[HSE06] Li₂MnFeAs₂O₈ (space group Pmc2₁) (remark: not the ground state): highest spin moment of any atom = 4.610 μ_B
[PBEsol] CdHg4S5 (space group Imm2): atomic volume = 25.4 Å³ per atom
[PET-OMat-S (machine-learned potential)] NbVN₂ (space group P6̄): E_form = -1.03 eV atom⁻¹
[MACE-MPA-0 (machine-learned potential)] HfPtGe₂ (space group Pmn2₁), (1 0 0) surface, t_film = 5.8 Å: surface energy per unit area = 1.28 J m-2
[PET-OMat-S (machine-learned potential)] SnSe₂ (space group Fd3̄m): atomic volume = 27.8 Å³ per atom [lab value: SnSe2 (P-3m1): volume = 25.64 Å³/atom (diffraction)]
[PBEsol] CuSnO2 (space group P4mm), sheet, 2 layers (remark: doubtful): D(E) averaged from about 0.2 eV below to about 0.2 eV above EF = 0.384 states/eV per atom
[PBE] w-BN (space group P6₃mc), (101̄0) surface, t_film = 8.8 Å: calculated band gap = 3.76 eV [lab value: bulk BN (phase not stated): band gap = 6.4 eV (300 K, indirect)]
[MS2] Mg₄SSeTe₂ (space group Pm), bismuth replacing selenium, 1/4 substitution (remark: doubtful): total magnetization of the cell = 0.333 μ_B, highest spin moment of any atom = 0.100 μ_B
[PBE] chalcopyrite CdGeAs2 (space group I-42d), (110) surface, 6.4 Å film: surface energy per unit area = 0.48 J m-2
[HSE06@PBE] Ga₃P₂As (space group Imm2), (0 1 0) surface, t_film = 17.8 Å: calculated direct band gap = 1.978 eV
[SCC-DFTB+LJ (tight binding)] graphite (C) (space group P6₃/mmc), neutral vacancy (site 2 of 2), 48-atom simulation cell (remark: doubtful: the moment doesn't fit the electron count, so bands are partly filled on this k-mesh): total magnetization of the cell = 1.869 μ_B, highest spin moment of any atom = 0.502 μ_B
[r²SCAN+D3(BJ)] InGaSe₂ (space group P3m1), 2D sheet, 3 monolayers (remark: doubtful): ionisation energy = 5.98 eV
[revPBE] Pb₄Se₃Te (space group C2/m), (1 0 0) surface, t_film = 7.1 Å (remark: doubtful: it includes the strain energy of another functional's geometry): surface energy per unit area = 0.47 J m-2
[PBE] PbGe7 (space group P3m1) (remark: doubtful): D(E) averaged from about 0.4 eV below to about 0.4 eV above EF = 0.119 states/eV per atom
[PBEsol] vacancy-ordered double perovskite Cs2PtBr6 (space group Fm-3m), (110) surface, 15.0 Å film: conduction band minimum below the vacuum level = 5.04 eV
[r²SCAN] rhombohedral Sb (space group R3̄m): atomic volume = 31.6 Å³ per atom [lab value: volume = 30.20 Å³/atom (diffraction)]
[PBEsol] Mg₂Y Laves phase, (101̄0) surface, t_film = 10.4 Å: mean nearest-neighbor separation = 3.091 angstrom, z_max − z_min of the slab's atomic positions = 8.965 angstrom, closest atom–atom distance = 2.891 angstrom
[r²SCAN+rVV10] WReS₄ (space group Cm), 2D sheet, 1L: workfunction = 4.50 eV
[HSE06@PBE] Cd₂ZnTe₃ (space group Imm2), (0 1 0) surface, t_film = 13.5 Å: calculated band gap = 2.06 eV
[LDA] PbV₂O₆ (space group C2/m), 2D sheet, 2 monolayers: ionisation energy = 7.82 eV
[HSE06@PBE] InAlPAs (space group R3m), (11-20) surface, 8.2 Å film: calculated band gap = 1.98 eV
[PBE0@PBE] Cd2ZnS2Se (space group P3m1), (11-20) surface, 4.1 Å film: calculated band gap = 3.86 eV
[PBEsol] Mn₂IrAu (space group P4/mmm) (remark: not the ground state): incompressibility = 132 GPa
[PBEsol] VO₂(R): D(E) averaged from about 0.2 eV below to about 0.2 eV above EF = 0.502 states/eV per atom, electron spin polarization in an energy window around EF = 82.87 %, highest spin moment of any atom = 1.015 μ_B
[r²SCAN] MgZn₃O₄ (space group Pm3̄m), phosphorus replacing oxygen (next to 2 Mg and 4 Zn), 1/16 substitution: average distance from the impurity site to the 6 nearest atoms = 2.319 angstrom, ΔV_atom/V_atom = 5.294 %
[r²SCAN] CSi₂N₄ (space group P2₁/m), (0 1 0) surface, t_film = 6.9 Å (remark: doubtful: the cell isn't fully relaxed): ionisation energy = 5.39 eV
[rev-vdW-DF2] W₂MoReS₈ (space group Pm), 2D sheet, 2 monolayers: workfunction = 4.07 eV
[PBE] LiNO2 (space group Imm2), (110) surface, 13.9 Å film: mean nearest-neighbor separation = 1.504 angstrom, z_max − z_min of the slab's atomic positions = 12.22 angstrom, closest atom–atom distance = 1.258 angstrom
[PBE] HfNiGe₂ (space group Pmn2₁), (1 0 0) surface, t_film = 5.8 Å (remark: doubtful: it includes the strain energy of another functional's geometry): surface energy per unit area = 1.13 J m-2
[PBEsol] LiAlS₂ (space group P3m1), lead replacing aluminum, 1/9 substitution: average distance from the impurity site to the 4 nearest atoms = 2.881 angstrom, ΔV_atom/V_atom = 3.170 %
[HSE06] AgCuCl2 (space group P3m1), (11-20) surface, 7.9 Å film: ionisation energy = 6.59 eV
[MACE-MPA-0 (machine-learned potential)] BiSeI (space group Pnma): atomic volume = 38.3 Å³ per atom [lab value: volume = 32.34 Å³/atom (293 K, diffraction)]